At the hybrid DFT (HSE06) level, K4Ca(CN2)3 (Im-3m) shows a net spin moment of 0.0 Bohr magnetons per atom.

According to DFT (r2SCAN), L21 Rh2SnTi (remark: the magnetic order is undecided) has a net spin moment of 0.2 Bohr magnetons per atom.

At the DFT (r2SCAN) level, orthorhombic KO8Sr5Ta (Immm) shows a net spin moment of 0.0 Bohr magnetons per atom.

At the r2SCAN+rVV10 level, tetragonal As2CsPt2 (I4/mmm) shows a net spin moment of 0.0 Bohr magnetons per atom.

According to DFT (r2SCAN), CsCl-type MgRh (Pm-3m) has a net spin moment of 0.0 Bohr magnetons per atom.

According to DFT (r2SCAN), tetragonal AuPt2Rh2 (I4/mmm) has a net spin moment of 0.0 Bohr magnetons per atom.

According to DFT (r2SCAN), Heusler Co2SiTi has a net spin moment of 0.5 Bohr magnetons per atom. Measurements on Co2SiTi (Fm-3m) find a saturation moment per atom of 0.4725 μB (polycrystal, 2 K, SQUID-VSM saturation magnetization).

According to DFT (PBE), A15 Nb3Al (Pm-3n) has a net spin moment of 0.0 Bohr magnetons per atom.

According to r2SCAN+rVV10, CdBr2 (P-3m1) has a net spin moment of 0.0 Bohr magnetons per atom.

According to DFT (r2SCAN), Ba4Pd9Ag4 (R-3m) has a net spin moment of 0.0 Bohr magnetons per atom.

According to DFT (r2SCAN), hexagonal AuBe71 (P-62m) has a net spin moment of 0.0 Bohr magnetons per atom.

According to DFT (r2SCAN), monoclinic K2HfF6 (potassium hexafluorohafnate) (C2/c) has a net spin moment of 0.0 Bohr magnetons per atom.